According to MS2, C1 Ge1 Si4 (010) in #44 (7.3 Å thick film) has a calculated band gap of 0.00 eV.
At the PBE+D3(BJ) level, a 2D slab of S3 Sb4 Se3 in #31 (2-layer-thick film) shows a mean distance to the nearest neighbour of 2.604 Å, a height between the outermost atoms of 10.77 Å and a mean spacing of the layers of 5.819 Å.
According to DFT-PBE, Ca6 O2 Pb1 Sn1 in #225 has a bulk modulus of 53 GPa.
According to LAK, Mo1 N6 Nb1 W1 Zr3 in #8 has a density of states within about 0.4 eV of the Fermi level of 0.269 states/eV per atom.
According to r²SCAN+D4, the Bi(Si) defect in carborundum in #160 (+2% biaxial strain in the (111) plane, 1/16 doping) (remark: doubtful) has a net spin moment of the cell of 0.103 μB and a largest spin moment on one atom of 0.005 μB.
According to PBE+D3(BJ), a 2D slab of Bi1 Sb1 Se2 Te1 in #160 (1L nanosheet) has a formation energy of -0.17 eV per atom.
According to PET-OMat-S (machine-learned potential), the (100) surface of Pd3Fe in Pmmn (6.7 Å film) has a surface energy of 1.40 J/m².
According to DFT-PBEsol, the neutral O(i) defect in Hg1 Y1 in #221 (32-atom host supercell, Y-rich regime) has a formation energy of -3.89 eV.
According to DFT-PBEsol, barium silicide (11-20) in #191 (6.2 Å thick film) has a density of states within about 0.2 eV of the Fermi level of 0.471 states/eV per atom.
According to revPBE+D3(BJ), the (110) surface of Ca3BN3 in P4/mmm (12.5 Å film) has an ionization energy of 2.52 eV.
At the r²SCAN+D3(BJ) level, a 2D slab of α-anhydrous magnesium chloride (2-layer-thick film) shows a mean distance to the nearest neighbour of 2.492 Å, a height between the outermost atoms of 8.613 Å and a mean spacing of the layers of 5.873 Å.
At the DFT (LDA) level, the Br(S) defect in strontium disulfide in #140 (substituted fraction x = 1/16) (remark: doubtful: it includes the strain energy of another functional's geometry) shows a substitution energy of 0.06 eV.
According to DFT-PBEsol, Hg2 Mg3 S2 Te3 in #8 has a volume of 29.7 Å³ per atom.
At the PBE+D3(BJ) level, the I(Te) defect (site 1 of 4) in Mo3 Se4 Te4 W1 in #156 (substituted fraction x = 1/12) shows a substitution energy of 0.66 eV.
At the DFT (LDA) level, C3 Nb1 Ta1 Ti1 (11-20) in #156 (4.6 Å thick film) shows a work function of 4.26 eV.
At the DFT-PBE level, B1 Be1 Ti1 (11-20) in #187 (8.2 Å thick film) shows a work function of 4.28 eV.
According to DFT-PBEsol, the (11-20) surface of HfWN2 in P-6m2 (7.3 Å film) has a mean distance to the nearest neighbour of 2.105 Å, a distance between the film's outermost nuclei of 5.994 Å and a shortest distance between two atoms of 1.993 Å.
At the PET-OMat-S (machine-learned potential) level, Au1 Cu1 Sn2 in #187 shows an elastic constant C44 of 28.36 GPa.
According to DFT-PBE, the neutral Se(i) defect in In2 Se1 Te1 in #123 (relative to the pure elements, supercell of 32 atoms) has a formation energy of 0.64 eV.
According to DFT-PBE, the (100) surface of C54 TiGe2 in Fddd (3.8 Å film) has a work function of 4.09 eV.
According to AM05, Ge3 N8 Si1 Sn2 in #6 has a volume of 13.3 Å³ per atom.
At the DFT-r2SCAN level, Hf1 N3 V1 Zr1 (11-20) in #156 (9.5 Å thick film) (remark: doubtful: it includes the strain energy of another functional's geometry) shows a surface energy of 2.46 J/m².
According to PBE+D3(BJ), a 2D slab of copper dibromide in #12 (3-layer-thick film) has a mean distance to the nearest neighbour of 2.415 Å, a height between the outermost atoms of 14.77 Å and a mean spacing of the layers of 5.902 Å.
According to r²SCAN+rVV10, the N(C) defect (next to 2 Si and 2 Sn) in C5 Ge3 Si4 Sn4 in #6 (substituted fraction x = 1/10) has a density of states within about 0.4 eV of the Fermi level of 0.116 states/eV per atom.
According to DFT-r2SCAN, lacunar spinel Mo4GaSe8 (remark: doubtful) has a density of states within about 0.4 eV of the Fermi level of 0.352 states/eV per atom and a spin polarisation near the Fermi level of -43.66 %.
According to DFT-PBEsol, C1 Se1 Zr2 (11-20) in #166 (5.2 Å thick film) has a density of states within about 0.2 eV of the Fermi level of 0.448 states/eV per atom.
At the DFT (LDA) level, a 2D slab of Mo4 S3 Se4 Te1 (remark: doubtful) shows an ionization energy of 5.45 eV.
According to DFT-PBEsol, Co6 Ru1 (100) in #12 (3.9 Å thick film) has a work function of 4.60 eV.
At the DFT-r2SCAN level, Ge6 Pb2 Si3 Sn1 in #157 shows a lattice constant a of 7.192 Å and a lattice constant c of 6.906 Å.
Experiment gives SnSe (orthorhombic (GeS-type, Pnma)) an ionisation energy of 4.92 eV ((100) face, XPS secondary cut-off). At the DFT-PBEsol level, NaCl-type stannous selenide (001) (14.9 Å thick film) shows an ionization energy of 4.06 eV.
According to MACE-MPA-0 (machine-learned potential), a neutral Pd vacancy in L12 Pd3Pt in Pm-3m (32-atom cell, Pt-rich) has a formation energy of 1.21 eV.
According to HSE06@PBE, antifluorite dilithium oxide (111) (10.5 Å thick film) has an electron affinity of 0.89 eV.